We ran GW (G0W0 from PBE) on SiS2-type BeBr₂ and found that its calculated band gap is 7.66 eV. We ran r2SCAN+rVV10 on 1T-TaS₂ (+1% uniaxial strain along [1-100]) and found that its calculated band gap is 0.00 eV. When the V-Fe-Al compound VFe₂Al (No. 139) (on the lattice of MnFe2Al) is calculated with DFT-LDA, the calculated band gap is 0.00 eV. We ran GGA-PBE on W₂NbS₄Se₂ (No. 8) and found that its calculated band gap is 0.00 eV. We ran HSE06@PBE on SnWO₅ (tin tungsten oxide) (No. 31) and found that its calculated band gap is 2.53 eV. When 2H ε-GaSe is calculated with GW (G0W0 from PBE), the calculated band gap is 1.61 eV. Experiment gives it a band gap of 2.1 eV (layered bulk, photoluminescence). We ran r2SCAN meta-GGA on beta-MoSi2 (P6222) (+1% biaxial strain in the (0001) plane) (remark: doubtful: the gap is so narrow that the bands may be crossed or inverted) and found that its calculated band gap is 0.14 eV. We ran HSE06@PBE on ordered Si₂.₅Ge₀.₅N₄ (No. 9) (+2% biaxial strain in the (001) plane) and found that its calculated band gap is 5.35 eV. We ran GW (G0W0 from LDA) on cubic AgNbO₃ (on the lattice of NaNbO3) and found that its calculated band gap is 2.51 eV. When unstrained AgNbO3 (phase not stated) is measured, the band gap is 2.9 eV. When V₂O₅ (vanadium oxide) (No. 139) (on the lattice of Ta2O5) is calculated with GGA-PBEsol, the calculated band gap is 0.00 eV. When unstrained V2O5 (orthorhombic layered (Pmmn)) is measured, the optical gap is 2.38 eV (optical reflectance). When the Nb-Mo-Ru-Co compound NbMoRuCo (No. 47) (+1% biaxial strain in the (100) plane, other dimensions held) is calculated with GGA-PBEsol, the calculated band gap is 0.00 eV. We ran optB88-vdW on Sc₂GaP₃ (scandium gallium phosphide) (No. 187) and found that its calculated band gap is 0.00 eV. When SrZrO₃ (strontium zirconium oxide) (No. 140) (on the lattice of BaZrO3) is calculated with GGA-PBE, the calculated band gap is 3.40 eV. We ran PBE0 on an atomically thin sheet of GeF₄ and found that its calculated band gap is 7.32 eV. When the Pt-Ni-Cu-Al compound PtNiCu₂Al₄ (No. 47) is calculated with r2SCAN meta-GGA, the calculated band gap is 0.00 eV. When the Co-Ag-Al compound CoAg₂Al (No. 156) (at 15 GPa) is calculated with GGA-PBE, the calculated band gap is 0.00 eV. We ran GGA-PBE on HfTi2TaN4 (P3m1) (+3.6% shear strain between [0001] and [1-100]) and found that its calculated band gap is 0.00 eV. We ran GGA-PBEsol on TaNbC2 (Cm) (+1% uniaxial strain along [001]) and found that its calculated band gap is 0.00 eV. We ran RPBE on Co₃PtSi₄ (cobalt platinum silicide) (No. 146) (+3.6% shear strain between [0001] and [1-100]) and found that its calculated band gap is 0.00 eV. When PdMoSe4 (P2/m) is calculated with DFT-LDA, the calculated band gap is 0.00 eV. We ran HSE06@PBE on LiNbO₃ (lithium niobium oxide) (No. 33) (+2.4% biaxial strain in the (001) plane, other dimensions held) and found that its calculated band gap is 4.93 eV. Experiment gives unstrained LiNbO3 (trigonal, R3c) a band gap of 4.0 eV. We ran HSE06@PBE on CdZnSSe (No. 25) (+2.25% biaxial strain in the (100) plane, other dimensions held) and found that its calculated band gap is 1.69 eV. Measurements on Cd0.5Zn0.5S0.5Se0.5 (wurtzite, P63mc) find a band gap of 2.43 eV (film, 300 K, optical transmission). We ran GGA-PBE on Li₂Fe₃TeO₈ (No. 186) (+0.75% biaxial strain in the (0001) plane) and found that its calculated band gap is 0.00 eV. When ordered Ge₀.₅Sn₀.₅O₂ (No. 65) is calculated with DFT-LDA, the calculated band gap is 1.21 eV.